DFT results

HSE gives monoclinic CsSbSe$_2$ (space group #15) a calculated electronic band gap of 2.49 eV.
HSE predicts that rhombohedral HfMnO$_3$ (space group #148) has a calculated smallest direct band-gap energy E$_g$,dir of 4.96 eV.
r²SCAN predicts that NiIrSn (space group P63/mmc) has a calculated electronic band gap of 0.00 eV.
r²SCAN predicts that the (001) surface of orthorhombic PbCuPd$_5$Mn$_3$ (space group #25) (remark: on the second side of (001), next to Pd) has a r2SCAN energy of H$_2$S fragments coadsorbed on neighboring sites of -1.29 eV.
r²SCAN gives tetragonal Au$_2$Zr$_4$C$_3$ (space group #123) a shear modulus of elasticity of 97 GPa and an elastic modulus (E) of 245 GPa.
r²SCAN gives hexagonal TaHfC$_2$ (space group #194) a crystallographic density D$_x$ of 13.58 g/cc, a decomposition energy (negative if stable) of 81 meV/atom, an E$_{coh}$ per atom of 8.24 eV atom⁻¹ and a total density of states (TDOS) at E$_F$ of 0.53 per eV per atom. Measurements on Ta0.5Hf0.5C (alloy, rock salt, Fm-3m) find a density of 13.6 g/cm³ (X-ray diffraction).
r²SCAN predicts that rhombohedral Zr$_2$Sc$_3$KS$_6$ (space group #166) has a formation enthalpy of -1.89 eV atom⁻¹.
r²SCAN predicts that FeNi3Pt2 (space group Cmmm) has a volume of 12.5 Å³/atom.
r²SCAN gives tetragonal MnN (space group #123) a formation enthalpy of -0.57 eV atom⁻¹.
r²SCAN gives tetragonal ZrS (space group #129) a volume of 18.0 Å³/atom. As measured, it has a volume of 19.88 Å³/atom (diffraction).
an estimate of Ce³⁺'s light (PBEsol ΔSCF and a learned potential's force constants) gives cubic LuLiK$_2$H$_6$ (space group #225) (remark: in a strongly distorted host) a Ce(III) luminescence Stokes shift (est.) of 0.42 eV and an estimated FWHM of each of the two Ce³⁺ emission bands at 300 K of 379 meV.
r2SCAN+D4 gives the (041) surface of orthorhombic TiTe$_5$ (space group #63) a surface energy γ of 0.22 J/m2.